compound	symmetry	case	theory	remark	result	measured
trigonal BiSnIn₂Cu	P3m1	-	rVV10	-	calculated band gap 0.00 eV	-
rhombohedral AlZr₂B₆	R-3m	-	LAK	-	energy of formation -0.63 eV/atom	-
CuAl2	Cmmm	-	EAM (force field)	-	volume 15.2 Å³/atom	CuAl2 (I4/mcm): volume = 14.96 Å³/atom (diffraction)
hexagonal Ta₅Sc	P-62m	-	DFT-HSE06	doubtful: it includes the strain energy of another functional's geometry	energy of formation 0.28 eV/atom	-
diamond-cubic Ge	-	-	DFT-HSE06	-	calculated band gap 0.69 eV	-
cubic RhIr₃	Pm-3m	-	DFT-r2SCAN	-	phonon-limited resistivity at 300 K 5.5 μΩ cm	-
hexagonal YFBr₂	P6₃/mmc	-	rVV10	without LO-TO splitting	top optical phonon 341 cm-1	-
tetragonal Pt₄Nb	I4/m	-	DFT-r2SCAN	-	lattice constant a 6.304 Å; lattice constant c 3.929 Å; density 18.58 g/cm³; mean distance to the nearest neighbour 2.776 Å	-
tetragonal Rb₂GeF₄Br₂	I4/mmm	-	DFT-PBEsol	-	energy of formation -2.26 eV/atom	-
monoclinic Sc₆Se₃TeO₂	C2/m	-	SevenNet-l3i5 (machine-learned potential)	-	volume 18.0 Å³/atom	-
8H-SiC	-	-	r2SCAN+D3(BJ)-ATM	-	lowest optical phonon at the zone centre (negative if imaginary) 115.1 cm⁻¹; mean electronic relative permittivity 6.574; long-wavelength refractive index (mean over directions) 2.564; birefringence (extraordinary less ordinary index) 0.031	SiC (8-layer polytype, P63mc): size of the birefringence = 0.0377 (doped, at 584 nm, interference fringes in a prism); SiC (phase not stated): electronic permittivity = 6.7 (table mostly at 300 K), refractive index = 2.64 (at 632 nm)
hexagonal AlGaInN₃	P6₃mc	-	DFT-PBEsol	-	hole mass (harmonic mean over directions) 0.593 m_e; shear modulus (Hill average) 83.09 GPa; Young's modulus (Hill average) 214.1 GPa; elastic constant C11 283.7 GPa; elastic constant C12 112.8 GPa	-
cubic Ru₂VZr	Fm-3m	-	DFT-PBEsol	-	elastic Debye temperature 359.8 K	-
tetragonal InMoCa₂N	P4/mmm	-	DFT-HSE06	without LO-TO splitting	top optical phonon 445 cm-1	-
Mo6RuAl	Pm-3	-	DFT-HSE06	-	volume 15.0 Å³/atom	-
Bi4Al3GaO12	P-1	-	B3LYP	-	calculated smallest direct gap 4.385 eV	-
rhombohedral BiOsBa₂O₆	R-3	at 1.5 GPa	SevenNet-l3i5+D3(BJ) (machine-learned potential)	not the ground state	volume 15.3 Å³/atom	-
tetragonal SrGe₂Bi	P4/mmm	-	DFT-HSE06	-	volume 25.6 Å³/atom	-
tetragonal AgCd₂Fe	P4/mmm	+3% biaxial strain in the (001) plane, other dimensions held	DFT-HSE06	without LO-TO splitting	top optical phonon 157 cm-1	-
rhombohedral Hf₂BTe	R-3m	-	SOGGA	-	volume 18.2 Å³/atom	-
trigonal Hg₃Mg₃Se₅Te	P3m1	on the lattice of Cd3Hg3Se5Te	DFT-r2SCAN	-	lowest optical phonon at the zone centre (negative if imaginary) 17.07 cm⁻¹	-
orthorhombic NiP₂	Pnnm	-	PET-OMAD-S (machine-learned potential)	-	bulk modulus 138 GPa	-
rhombohedral NbLuMg₂O₆	R3	-	DFT-r2SCAN	-	energy of formation -3.19 eV/atom	-
tetragonal InCrHf₂	P4/mmm	+2.4% uniaxial strain along [100]	DFT-r2SCAN	-	density of states within about 0.2 eV of the Fermi level 0.605 states/eV per atom; mean Fermi velocity 3.397 10⁵ m/s; energy relative to the unstrained cell 4.827 meV/atom; uniaxial stress, positive in tension 3.210 GPa	-
monoclinic Zn₄SSeTe₂	Cm	-	r2SCAN+SOC	doubtful: it includes the strain energy of another functional's geometry	energy of formation -0.68 eV/atom	-
rhombohedral BiYSc₆O₁₂	R-3	-	MACE-MPA-0 (machine-learned potential)	-	bulk modulus 141 GPa	-
rhombohedral Hg₇SeTe₆	R3m	-	DFT-r2SCAN	-	density 7.699 g/cm³; mean distance to the nearest neighbour 2.809 Å; lattice constant a 4.613 Å; lattice constant c 78.95 Å; mean distance from the Hg site to its 4 nearest neighbours 2.824 Å	-
Ti2AlN	R-3m	-	DFT (LDA)	doubtful: it includes the strain energy of another functional's geometry	energy of formation -1.47 eV/atom	-
Sc3RuGaAl2Ge2	Amm2	-	DFT-r2SCAN	-	volume 17.4 Å³/atom	-
rhombohedral Al₄GaPSb₄	R3m	+3% biaxial strain in the (0001) plane	DFT-PBEsol	doubtful: the gap is so narrow that the bands may be crossed or inverted	calculated smallest direct gap 0.103 eV	-
tetragonal HgW₈	I4/mmm	+1.2% uniaxial strain along [001]	DFT-r2SCAN	-	density of states within about 0.2 eV of the Fermi level 0.696 states/eV per atom; energy relative to the unstrained cell 2.343 meV/atom; uniaxial stress, positive in tension 3.814 GPa	-
PbSnSeTe	P21/m	-	vdW-DF-cx	-	volume 30.0 Å³/atom	-